| Formula | Space group | Theory | Vertex-corrected QSGW band gap [eV] | Minimum direct band gap from QSGW with vertex corrections [eV] | measured |
|---|---|---|---|---|---|
| BaBi$_2$O$_6$ | P-31m | QSGW with the vertex | 3.73 | 3.78 | optical gap = 1.93 eV (diffuse reflectance), optical gap = 2.6 eV (diffuse reflectance) |
| 2H-gallium phosphide | - | QSGW with the vertex | 2.41 | 2.41 | GaP (P63mc): band gap = 2.19 eV (nanostructure, film, 10 K, photoluminescence excitation); GaP (wurtzite, P63mc): band gap = 2.13 eV (nanostructure, 4 K) |
| BaSe3 | P-421m | QSGW with the vertex | 2.47 | 2.55 | band gap = 1.6 eV (powder, optical absorption edge), smallest direct gap = 1.7 eV (powder, optical absorption edge) |
| LiCaSb | Pnma | QSGW with the vertex | 1.66 | 1.66 | - |
| cubic cadmium telluride | - | QSGW with the vertex | 1.85 | 1.85 | band gap = 1.5 eV (sphalerite, at Γ), band gap = 1.56 eV (bulk) |
| ordered Cd$_{0.8}$Zn$_{0.2}$O | R3m | QSGW with the vertex | 2.14 | 2.14 | Cd0.8Zn0.2O (alloy, Fm-3m): optical gap = 2.52 eV (film, Optical gap) |
| Na$_3$LaO$_3$ | Pm-3m | QSGW with the vertex | 4.03 | 4.03 | - |
| CuSbS | Pnma | QSGW with the vertex | 0.64 | 0.69 | - |
| zinc-blende ZnPo | - | QSGW with the vertex | 0.61 | 0.61 | - |
| SrTeO4 | Pbcn | QSGW with the vertex | 6.32 | 6.33 | - |
| Sr3BiN | Pm-3m | QSGW with the vertex | 1.41 | 1.41 | band gap = 0.89 eV (powder, diffuse reflectance), optical gap = 0.89 eV (at an unstated temperature, by diffuse reflectance, on a powder) |
| indium(I) iodide (InI) | Cmcm | QSGW with the vertex | 2.02 | 2.17 | - |
| zircon-type ScVO4 | I41/amd | QSGW with the vertex | 5.16 | 5.16 | optical gap = 3.49 eV (77 K, lowest band of the luminescence excitation spectrum) |
| indium antimonate (InSbO$_4$) | P2$_1$/c | QSGW with the vertex | 4.09 | 4.09 | - |
| CaF2 | Fm-3m | QSGW with the vertex | 12.72 | 13.01 | band gap = 12.1 eV (bulk), smallest direct gap = 12.1 eV (far-UV reflectance) |